Calculated properties

At the PBE level, Cs2PdBr4 (cesium tetrabromopalladate(II)) [#123] shows a volume per atom of 45.8 A^3/atom.
At the PBEsol level, MgCd2SnO4 [P3m1] shows a volume per atom of 15.7 A^3/atom.
At the r2SCAN+rVV10 level, B2O3 [R-3c] (+1% biaxial strain in the (0001) plane) shows a volume per atom of 9.8 A^3/atom. Experiment gives unstrained B2O3 (P3121) a volume of 9.05 Å³/atom (diffraction).
According to PBE+D3(BJ), BiClNb [#156] has a volume per atom of 22.6 A^3/atom.
At the PET-MAD-S 1.6 (machine-learned potential) level, simple cubic antimony shows a volume per atom of 29.3 A^3/atom. In the lab, it shows a volume of 31.55 Å³/atom (diffraction).
At the PBE level, Fe6Ho3Zn2 [#229] shows a volume per atom of 16.3 A^3/atom.
According to PET-OMat-S+D3(BJ) (machine-learned potential), thortveitite (scandium disilicate) has a volume per atom of 11.6 A^3/atom. Experimentally, Sc2Si2O7 (C2/m) has a volume of 11.47 Å³/atom (diffraction).
According to PBEsol, HfN3NbZr [#156] has a volume per atom of 11.2 A^3/atom.
According to PBE+D3(BJ), ordered MoS1.75Se0.25 [#156] (-3% biaxial strain in the (0001) plane) has a volume per atom of 16.7 A^3/atom.
At the PBEsol level, CoCu [#194] (+1.6% uniaxial strain along [1-100]) shows a volume per atom of 10.9 A^3/atom.
According to PET-OMat-S (machine-learned potential), Al4C2Si [#160] has a volume per atom of 14.0 A^3/atom.
According to rev-vdW-DF2, wurtzite boron nitride has a volume per atom of 5.9 A^3/atom. Measurements on BN (F-43m) find a volume of 5.91 Å³/atom (diffraction).
At the PBEsol level, Hf3Ti2N5 [Immm] shows a volume per atom of 10.6 A^3/atom.
At the PW91 level, L12 FeNi3 [#221] shows a volume per atom of 11.1 A^3/atom. In the lab, it shows a volume of 11.14 Å³/atom (diffraction).
According to PBEsol, CdZnSn2O6 [R3] has a volume per atom of 12.1 A^3/atom.
At the PBE level, Nb5Cu4Si4 [I4/m] (-0.5% biaxial strain in the (001) plane) shows a volume per atom of 14.5 A^3/atom. As measured, unstrained Nb5Cu4Si4 (I4/m) has a volume of 14.38 Å³/atom (diffraction).
At the PET-OMAD-S (machine-learned potential) level, Si2As3PO14 [P1] (-2% biaxial strain in the (001) plane) shows a volume per atom of 10.2 A^3/atom.
At the PBEsol level, IrPtSi4 [#166] (at 2 GPa) shows a volume per atom of 15.4 A^3/atom.
At the EAM (force field) level, bcc tungsten (+1.5% biaxial strain in the (110) plane) shows a volume per atom of 15.8 A^3/atom. Experimentally, unstrained W (Im-3m) has a volume of 15.85 Å³/atom (diffraction).
At the rev-vdW-DF2 level, GeMgO2 [#38] shows a volume per atom of 11.8 A^3/atom.
According to CHGNet 0.3.0 (machine-learned potential), HfO4V [#123] (at 12 GPa) has a volume per atom of 9.6 A^3/atom.
According to vdW-DF, EuGe2-type calcium disilicide has a volume per atom of 22.5 A^3/atom. In experiments on it, the volume is 22.25 Å³/atom (diffraction).
At the SevenNet-0 (machine-learned potential) level, clinocervantite (antimony tetroxide) shows a volume per atom of 13.7 A^3/atom. Experiment gives SbO2 (C2/c) a volume of 12.66 Å³/atom (diffraction).
According to PBE, C14 Laves phase Co2Ta (spins ferromagnetic) has a volume per atom of 12.7 A^3/atom. In experiments on Co2Ta (Fd-3m), the volume is 12.59 Å³/atom (diffraction).